Calculated properties

At the HSE06 level, ThCr2Si2-type LaCo2P2 (external pressure of 6 GPa) shows a magnetization M of 0.33 μ_B/atom. Experimentally, LaCo2P2 (I4/mmm) has a net moment of 0.184 μB/atom (at 2 K, from Arrott plots of the magnetisation, on a single crystal).
According to rSCAN, Ag2CdGeSeTe3 (Cm) (remark: doubtful: the gap is so narrow that the bands may be crossed or inverted) has a calculated smallest direct gap of 0.167 eV.
At the HSE06 level, Nb2Si (I4/mcm) (lattice fixed to that of Mo2Si) shows a calculated VBM–CBM gap of 0.00 eV.
According to mBEEF, Sm3CoSn (Pm-3m) (lattice fixed to that of La3CoSn) (remark: doubtful) has an electronic DOS in a window of about ±0.2 eV centered on the Fermi energy of 2.028 states/eV per atom, an electron spin polarization in an energy window around E_F of 86.83 % and a highest spin magnetic moment among all atomic sites of 5.603 μ_B.
According to r2SCAN, Zr8CuRuRh2 (I4/mmm) has a mean atomic volume of 19.2 Å^3/atom.
According to PBEsol, CaIrRuGe2 (I-4m2) (remark: without LO-TO splitting) has a highest optical phonon frequency at Γ of 277 cm⁻¹.
According to r2SCAN, CaPbCdO2I2 (Cm) has a CBM effective mass of 0.67 mₑ.
At the PBEsol level, CuNiO2 (C2/m) (biaxial ε_∥ = -0.5%, (001) plane) shows an electronic DOS in a window of about ±0.2 eV centered on the Fermi energy of 0.318 states/eV per atom, a mean Fermi speed of 2.479 10⁵ m/s, an electron spin polarization in an energy window around E_F of 82.72 %, a highest spin magnetic moment among all atomic sites of 1.087 μ_B, a strain energy per atom of 0.339 meV atom⁻¹ and a ⟨σ_∥⟩ (tension positive) of -1.143 GPa.
At the PET-OMAD-S (machine-learned potential) level, ordered Sn0.6Si0.4 (R3m) shows an elastic stiffness coefficient c44 of 21.26 GPa, a max. Γ phonon freq. (computed cell) of 429.8 cm⁻¹, a Hill-averaged Poisson ratio of 0.301, a theoretical Vickers hardness (H_v, empirical model) of 3.670 GPa, a longitudinal wave speed c_L in a polycrystal of 4.203 km/s and a transverse elastic wave velocity in the polycrystal of 2.243 km/s.
According to HSEsol, Mg2Ag4Si2Se5S3 (P1) (remark: doubtful: it includes the strain energy of another functional's geometry) has a mixing enthalpy with respect to Pmn21 MgAg2SiSe4 and Pmn21 MgAg2SiS4 of 6.961 meV atom⁻¹.
According to PBEsol, GaAl3As2BiSb (Cm) has a bulk modulus B of 57 GPa.
According to HSE06, W5Nb4 (C2/m) has an electronic DOS in a window of about ±0.2 eV centered on the Fermi energy of 0.459 states/eV per atom.